Simulation summary

## Ba2HfMnO6 [No. 123]
HSE06 hybrid DFT results
remark: not the ground state
maximum spin magnetic moment on a single atom: 2.708 μB

## ZnMnO2 [C2/m]
PBE+U results
remark: doubtful: differences from other cells or methods may come from unequal k-meshes, smearings or other settings
maximum spin magnetic moment on a single atom: 4.260 μB

## K2NiO2 [No. 139], (001) biaxial strain, ε = -1.2%
TASK results
maximum spin magnetic moment on a single atom: 1.431 μB

## Rb5Fe2VO6 [I-42d]
PBE+U results
maximum spin magnetic moment on a single atom: 3.650 μB

## Ag2Co2O3 [No. 14]
PBE+U results
maximum spin magnetic moment on a single atom: 2.620 μB

## CuNiO4W [No. 63]
PBE+U results
maximum spin magnetic moment on a single atom: 1.790 μB

## CoO2Zn [No. 156], ferromagnetic
DFT (PBEsol) results
maximum spin magnetic moment on a single atom: 2.499 μB

## thiospinel manganese thiochromite, lattice fixed to that of HgCr2S4
DFT (PBE) results
remark: doubtful
maximum spin magnetic moment on a single atom: 4.153 μB
experiment: unstrained MnCr2S4 (Fd-3m): ordered moment 4.7 μB (powder, for Mn, 4.2 K, neutron diffraction)

## NiBr3 [R-3], on the lattice of CrBr3
rev-vdW-DF2 results
maximum spin magnetic moment on a single atom: 0.652 μB

## LaFe10Ga3 [Fmm2]
DFT (PBE) results
maximum spin magnetic moment on a single atom: 2.410 μB

## NiO5PSr [No. 5]
PBE+U results
maximum spin magnetic moment on a single atom: 2.010 μB

## F2FeO3W [No. 63]
r2SCAN meta-GGA results
maximum spin magnetic moment on a single atom: 3.660 μB